First-principles data

When trirutile zinc tantalate is calculated with OFR2 (remark: doubtful: it includes the strain energy of another functional's geometry), the heat of formation is -2.61 eV atom⁻¹.
We ran GGA-PBEsol on KLaTe2 (R3m) and found that its heat of formation is -1.42 eV atom⁻¹.
When Y3GaO (Pm-3m) is calculated with MS2, the heat of formation is -1.50 eV atom⁻¹.
We ran PET-OMAD-S (machine-learned potential) on Hg2SiSeS3 (P1) and found that its heat of formation is -0.38 eV atom⁻¹.
We ran DFT-LDA on FePt3 (I4/mmm) (remark: doubtful: it includes the strain energy of another functional's geometry) and found that its heat of formation is -0.09 eV atom⁻¹. Experimentally, FePt3 (Pm-3m) has a formation enthalpy of -82.6 kJ/mol (give or take 0.024).
We ran TPSS on W3Ta (Ama2) (remark: doubtful: it includes the strain energy of another functional's geometry) and found that its heat of formation is 0.06 eV atom⁻¹.
We ran GGA-PBEsol on Ba2ZnTeO6 (Fm-3m) and found that its heat of formation is -2.07 eV atom⁻¹.
We ran RPA@r²SCAN on HfPt (P4/nmm) and found that its heat of formation is -0.91 eV atom⁻¹. In the lab, HfPt (Cmcm) shows a formation enthalpy of -226 kJ/mol (experimental value quoted from Gachon et al.).
When Cd5S4Se (Cm) is calculated with GGA-PBEsol, the heat of formation is -0.63 eV atom⁻¹.
We ran HSE06 hybrid DFT on IrNiSi4 (P4/mmm) and found that its heat of formation is -0.51 eV atom⁻¹.
We ran BEEF-vdW on Sr2Pd3O5 (Cmmm) and found that its heat of formation is -1.37 eV atom⁻¹.
We ran r2SCAN meta-GGA on vanadium aluminum carbide MAX phase (P63/mmc) and found that its heat of formation is -0.62 eV atom⁻¹. When it is measured, the formation enthalpy is -188.3 kJ/mol, or -0.4879 eV/atom (298 K, from measured equilibrium temperature).
We ran HSE06 hybrid DFT on LuIn2Te2S2 (Cm) and found that its heat of formation is -0.89 eV atom⁻¹.
When CdZn3Te4 (Pmm2) is calculated with MACE-MPA-0 (machine-learned potential), the heat of formation is -0.49 eV atom⁻¹.
We ran vdW-DF3-opt1 on SrTiPt2In (I-4m2) and found that its heat of formation is -0.72 eV atom⁻¹.
When Ag3Ga (Pm-3m) is calculated with optPBE-vdW, the heat of formation is 0.02 eV atom⁻¹.